According to PBE, HfSi2O6 (space group C2, monoclinic) has a ρ_calc of 3.766 g/cm^3, a ⟨d_NN⟩ of 1.666 Å, a unit cell dimension a of 9.901 Å, a b lattice parameter of 5.012 Å, a c lattice constant of 5.879 Å and a conventional-cell β of 91.82 degrees.
According to LDA, Au3Ag3Sn2 (space group Pmm2, orthorhombic) has a ρ_calc of 13.41 g/cm^3, a ⟨d_NN⟩ of 2.895 Å, a unit cell dimension a of 4.748 Å, a b lattice parameter of 5.871 Å, a c lattice constant of 5.118 Å and an Au-site bond length averaged over the 12 nearest neighbours of 2.933 Å.
At the PBEsol level, KZnSb (space group P63mc, hexagonal) shows a ρ_calc of 3.640 g/cm^3, a ⟨d_NN⟩ of 2.889 Å, a unit cell dimension a of 4.513 Å, a c lattice constant of 11.70 Å and a Zn-site bond length averaged over the 3 nearest neighbours of 2.610 Å.
According to r2SCAN, Y2ScInN4 (space group I4/mmm, tetragonal) has a ρ_calc of 6.067 g/cm^3 and a ⟨d_NN⟩ of 2.329 Å.
According to PBE, YGa2AlO6 (space group R3, rhombohedral) has a ρ_calc of 5.508 g/cm^3, a ⟨d_NN⟩ of 1.964 Å, a unit cell dimension a of 5.212 Å, a c lattice constant of 13.51 Å and an Y-site bond length averaged over the 6 nearest neighbours of 2.305 Å.
According to PBEsol, Ti3Ru5 (space group Im-3m, cubic) has a ρ_calc of 9.611 g/cm^3, a ⟨d_NN⟩ of 2.631 Å, a unit cell dimension a of 6.075 Å and a Ru-site bond length averaged over the 8 nearest neighbours of 2.631 Å.
Experimentally, CoFe (Pm-3m) has a density of 8.2 g/cm³ (wairauite) and a = 2.856 Å. According to PBEsol, CoFe (space group Pm-3m) has a ρ_calc of 8.709 g/cm^3, a ⟨d_NN⟩ of 2.422 Å, a unit cell dimension a of 2.797 Å and a Co-site bond length averaged over the 12 nearest neighbours of 2.547 Å.
According to PBEsol, Fe2Pt3Ni3 (space group Pmmm, orthorhombic) has a ρ_calc of 14.40 g/cm^3, a ⟨d_NN⟩ of 2.558 Å, a unit cell dimension a of 3.632 Å, a b lattice parameter of 3.734 Å, a c lattice constant of 7.424 Å and a Pt-site bond length averaged over the 12 nearest neighbours of 2.624 Å.
At the PBE level, HfW3S4O4 (space group Cmmm, orthorhombic) shows a ρ_calc of 8.379 g/cm^3, a ⟨d_NN⟩ of 2.169 Å, a unit cell dimension a of 6.986 Å, a b lattice parameter of 8.567 Å, a c lattice constant of 6.108 Å and an average distance from the W site to its first coordination shell of 2.059 Å.
In experiments on RbH2PO4 (I-42d), the density is 2.869 g/cm³ (H2_2) and a = 7.58, c = 7.28 Å (H2_2 (KH2PO4 type)). At the PBE level, RbH2PO4 (space group I-42d) shows a ρ_calc of 2.754 g/cm^3, a ⟨d_NN⟩ of 1.483 Å, a unit cell dimension a of 7.717 Å, a c lattice constant of 7.388 Å and a closest interatomic contact involving rubidium of 3.047 Å.
According to r2SCAN, MgPbAs2 (space group P3m1) has a ρ_calc of 5.428 g/cm^3, a ⟨d_NN⟩ of 2.629 Å, a unit cell dimension a of 4.365 Å, a c lattice constant of 7.069 Å and a Pb-site bond length averaged over the 4 nearest neighbours of 2.755 Å.
According to PBE, AuCuFe2As2 (space group P-4m2) has a ρ_calc of 9.509 g/cm^3, a ⟨d_NN⟩ of 2.491 Å, a unit cell dimension a of 3.517 Å, a c lattice constant of 7.372 Å and a Fe-site bond length averaged over the 9 nearest neighbours of 2.638 Å.